Computed values

- InGaAl2Sb2As2 (Cm), +3.6% uniaxial strain along [010]: PET-MAD-S 1.6 (machine-learned potential) (remark: without LO-TO splitting) highest zone-center phonon 335 cm-1
- InGa4AsP4 (R3m): DFT (PBEsol) (remark: without LO-TO splitting) highest zone-center phonon 377 cm-1
- Lu2HfO5 (C2/c): HSE06 hybrid DFT (remark: without LO-TO splitting) highest zone-center phonon 722 cm-1
- Ge7STe6 (R-3m): MACE-MPA-0 (machine-learned potential) (remark: without LO-TO splitting) highest zone-center phonon 191 cm-1
- Ba2ScZrO6 (C2/m), on the lattice of Ba2YZrO6: MACE-MPA-0 (machine-learned potential) (remark: without LO-TO splitting) highest zone-center phonon 621 cm-1
- cubic spinel CdIn2O4, -0.5% uniaxial strain along [001]: DFT (PBEsol) (remark: without LO-TO splitting) highest zone-center phonon 582 cm-1
- 4H-SiC, at 5 GPa: r2SCAN meta-GGA (remark: without LO-TO splitting) highest zone-center phonon 949 cm-1 [measured: SiC (3-layer polytype, F-43m) at ambient pressure: highest zone-centre phonon = 795 cm⁻¹ (Raman)]
- SiGe8C (R3m): PET-OMAD-S (machine-learned potential) (remark: without LO-TO splitting) highest zone-center phonon 612 cm-1
- Mo3Co (Pm-3n): MACE-MPA-0 (machine-learned potential) (remark: without LO-TO splitting) highest zone-center phonon 241 cm-1
- Sc4PSe3 (Pm-3m), -2% biaxial strain in the (111) plane: DFT (PBEsol) (remark: without LO-TO splitting) highest zone-center phonon 305 cm-1
- Nb4Ni (Fmmm), at 4 GPa: DFT (PBEsol) (remark: without LO-TO splitting) highest zone-center phonon 259 cm-1
- Ca2AlGeP (P21/m): PET-OMAD-S (machine-learned potential) (remark: without LO-TO splitting) highest zone-center phonon 379 cm-1
- CuAsS (P-3m1), -2.4% biaxial strain in the (10-10) plane: DFT-LDA (remark: without LO-TO splitting) highest zone-center phonon 380 cm-1
- FrRb3Br4 (Cmmm): r2SCAN meta-GGA (remark: without LO-TO splitting) highest zone-center phonon 93 cm-1
- KScPo2 (P63/mmc): r2SCAN meta-GGA (remark: without LO-TO splitting) highest zone-center phonon 225 cm-1
- rhombohedral Sb (R-3m), +1% biaxial strain in the (11-20) plane, other dimensions held: SevenNet-l3i5 (machine-learned potential) (remark: without LO-TO splitting) highest zone-center phonon 152 cm-1 [measured: unstrained Sb (R-3m): highest zone-centre phonon = 155.8 cm⁻¹ (single crystal, 7 K, femtosecond pump-probe reflectivity)]
- KMgBi (P4/nmm), at 2 GPa: DFT (PBEsol) (remark: without LO-TO splitting) highest zone-center phonon 263 cm-1
- Pb4SSe2Te (P4/mmm), +1% biaxial strain in the (001) plane: r2SCAN meta-GGA (remark: without LO-TO splitting) highest zone-center phonon 182 cm-1
- NiAl3 (C2/m), +2% uniaxial strain along [100]: MEAM (force field) (remark: without LO-TO splitting) highest zone-center phonon 403 cm-1
- LaS2 (C2/m): DFT (PBEsol) (remark: without LO-TO splitting) highest zone-center phonon 412 cm-1
- NaInSnF6 (P312), -0.5% biaxial strain in the (0001) plane: HSE06 hybrid DFT (remark: without LO-TO splitting) highest zone-center phonon 557 cm-1
- LaBr2 (R3m): rVV10 (remark: without LO-TO splitting) highest zone-center phonon 177 cm-1
- HfNb2N (P4/nmm), +1% biaxial strain in the (001) plane: HSE06 hybrid DFT (remark: without LO-TO splitting) highest zone-center phonon 555 cm-1
- VCr2SiC4 (P3m1): HSE06 hybrid DFT (remark: without LO-TO splitting) highest zone-center phonon 786 cm-1
- rock-salt PbTe (Fm-3m), +2.4% uniaxial strain along [111]: HSE06 hybrid DFT (remark: without LO-TO splitting) highest zone-center phonon 23 cm-1 [measured: unstrained PbTe (Fm-3m): highest zone-centre phonon = 31.69 cm⁻¹ (300 K, zone-centre TO phonon)]
- Ba3SrGa4Si4 (P-6m2): DFT (PBEsol) (remark: without LO-TO splitting) highest zone-center phonon 356 cm-1
- La7In (Fm-3m), +4.5% uniaxial strain along [110], other dimensions held: PET-MAD-S 1.6 (machine-learned potential) (remark: without LO-TO splitting) highest zone-center phonon 82 cm-1
- Cs2KMoBrF5 (I4mm), +1.5% biaxial strain in the (001) plane: HSE06 hybrid DFT (remark: without LO-TO splitting) highest zone-center phonon 477 cm-1
- ThOHI (R-3m): MACE-MPA-0+D3(BJ) (machine-learned potential) (remark: without LO-TO splitting) highest zone-center phonon 1113 cm-1
- Cd2Zn2SSe3 (P3m1): r2SCAN+D3(BJ) (remark: without LO-TO splitting) highest zone-center phonon 318 cm-1
- Pt2Ni3 (R-3m): EAM (force field) (remark: without LO-TO splitting) highest zone-center phonon 285 cm-1
- Zr2NiSi (P21/m): HSE06 hybrid DFT (remark: without LO-TO splitting) highest zone-center phonon 353 cm-1